DFT results

Within RPBE, a (110)-oriented surface of plumbous chloride (PbCl2) (space group Fm-3m) (thickness t = 9.8 Å) is found to have a conduction band minimum below the vacuum level of 2.97 eV. A neutral O monovacancy (next to 1 Cu) in distrontium copper trioxide (Sr2CuO3) (space group Immm) (30-atom supercell) was studied in DFT-PBE, where its maximum change in position of a host atom equals 0.210 Å. A 2D slab of ordered Sn0.5Ge0.5Se (space group Pmc21) (1 monolayer) was studied in SCAN (remark: doubtful), where its conduction band minimum below the vacuum level equals 3.68 eV. A neutral Ga monovacancy (site 2 of 3) in ordered Ga0.5Al0.5N (space group Cm) (24-atom supercell) was studied in DFT-PBEsol, where its maximum atom-resolved spin moment equals 0.439 μ_B. Within DFT-r2SCAN, Li3OCl (space group Pm-3m) is found to have a lattice parameter a of 3.839 Å. In the lab, it shows a = 3.91 Å (antiperovskite). Within HSE03, a (11-20)-oriented HgCd2S2Te surface (space group P3m1) (thickness t = 4.3 Å) is found to have a conduction band minimum below the vacuum level of 3.53 eV. Al2GaInAs2Sb2 (space group Fmm2) was studied in DFT-r2SCAN, where its enthalpy of formation equals -0.36 eV/atom. In7Al2Ni6 (space group R3) was studied in DFT (LDA), where its density of states within about 0.4 eV of the Fermi energy equals 0.352 states/eV per atom. Within DFT-PBE, ordered Sn0.25Si0.25Ge0.5 (space group P3m1) is found to have a lattice parameter a of 4.158 Å, a c of 6.896 Å, a calculated density of 4.696 g/cm³, an average nearest-neighbor distance of 2.532 Å and a closest contact distance among atoms other than hydrogen of 2.504 Å. A Bi-for-Sn substitution (site 3 of 4) in ordered Sn0.5Ge0.5 (space group P3m1) (25% Bi doping) was studied in DFT-PBEsol, where its density of states within about 0.4 eV of the Fermi energy equals 0.353 states/eV per atom. ordered HgSe0.75S0.25 (space group P-43m) was studied in AM05, where its bulk modulus K equals 51 GPa. Within revPBE, a (100)-oriented orthorhombic nickel monosilicide surface (space group Pnma) (thickness t = 5.2 Å) is found to have a density of states within about 0.2 eV of the Fermi energy of 0.732 states/eV per atom. ordered In0.25Al0.75N (space group P3m1) was studied in DFT-PBEsol, where its enthalpy of formation equals -1.02 eV/atom. Within PET-OMAD-S (machine-learned potential), Nb2Ta2BC (space group P-3m1) is found to have a min. optical phonon freq. at Γ (imag. as negative) of 56.07 cm-1. Within DFT (LDA), dhcp Al (space group P63/mmc) is found to have a mean atomic volume of 15.8 Å3/atom. Measurements on Al (Fm-3m) find a volume of 16.60 Å³/atom (diffraction). ordered SnS0.6Se1.4 (space group Cm) was studied in PBE+D3(BJ), where its enthalpy of formation equals -0.41 eV/atom. a (0001)-oriented 4H-metallic silver surface (space group P63/mmc) (thickness t = 11.7 Å) was studied in SCC-DFTB (tight binding), where its density of states within about 0.2 eV of the Fermi energy equals 0.361 states/eV per atom. Within DFT-PBE, an In-for-Au substitution (6-fold site) in Sn2Au7Cs4 (space group R-3m) (1 of 14 replaced) is found to have a density of states within about 0.4 eV of the Fermi energy of 0.320 states/eV per atom. Within DFT-r2SCAN, ordered Na0.75Li0.25I (space group R-3m) (remark: doubtful: it includes the strain energy of another functional's geometry) is found to have an enthalpy of formation of -1.57 eV/atom. Within r2SCAN+rVV10, a (11-20)-oriented yttrium hypocarbide electride surface (space group R-3m) (thickness t = 8.9 Å) is found to have a density of states within about 0.2 eV of the Fermi energy of 0.957 states/eV per atom. Ca substituting for Y in LaYO3 (space group P3m1) (25% Ca) was studied in DFT-PBE, where its total magnetization of the cell equals 1 μ_B and its maximum atom-resolved spin moment equals 0.084 μ_B. Within DFT-PBEsol, Pb2Sb3AsO12 (space group P312) is found to have a CBM effective mass of 0.39 m_0. SnIn3Au4 (space group Pmm2) was studied in PW91, where its density of states within about 0.4 eV of the Fermi energy equals 0.336 states/eV per atom. Within DFT-PBE, a neutral interstitial Cu atom in AlGaPSb (space group Pmm2) (32-atom cell, μ_i = μ_i(pure element)) (remark: doubtful: it includes the strain energy of another functional's geometry) is found to have a formation energy of 1.66 eV. SnPbCs2BrCl5 (space group P4/mmm) was studied in DFT-PBE (remark: doubtful: the cell and its end members may not have kept one structure), where its mixing enthalpy with respect to P4/mmm Cs2PbSnBr6 and P4/mmm Cs2PbSnCl6 equals 1.871 meV atom⁻¹. Within DFT-PBEsol, V2Nb5 (space group C2/m) is found to have a mean atomic volume of 16.3 Å3/atom. TiHfSr2O6 (space group P4mm) was studied in DFT-PBEsol, where its G_VRH equals 91.93 GPa, its polycrystalline Young's modulus (Hill) equals 230.8 GPa, its single-crystal elastic constant C11 equals 309.9 GPa, its single-crystal elastic constant C12 equals 117.9 GPa, its single-crystal elastic constant C13 equals 87.85 GPa and its single-crystal elastic constant C33 equals 230.9 GPa. Within MACE-MPA-0 (machine-learned potential), MnRuP2 (space group Pmn21) is found to have a G_VRH of 104.1 GPa, a polycrystalline Young's modulus (Hill) of 264.0 GPa, a polycrystalline Poisson's ratio ν (Hill average) of 0.268, an aggregate compressional wave velocity V_P of 6.726 km s⁻¹, a polycrystalline transverse sound velocity of 3.788 km s⁻¹ and a Debye temperature (elastic) of 541.1 K. The (010) surface of PdNiSi2 (space group P21/m) (5.1 Å film) was studied in DFT-PBE, where its work function Φ equals 4.47 eV. Within r2SCAN+rVV10, a 2D slab of Ga2AlN3 (space group Fmm2) (1 monolayer) is found to have a calculated minimum vertical band gap of 3.068 eV. In experiments on Ga2AlN3 (alloy, P63mc), the band gap is 4.09 eV (film, photoluminescence peak). Within DFT-PBEsol, a (10-10)-oriented NbMnC2 surface (space group P63/mmc) (thickness t = 12.2 Å) (remark: doubtful) is found to have a specific surface energy of 2.34 J/m2. V4TaHf (space group R-3m) was studied in DFT-PBE, where its mean atomic volume equals 15.7 Å3/atom.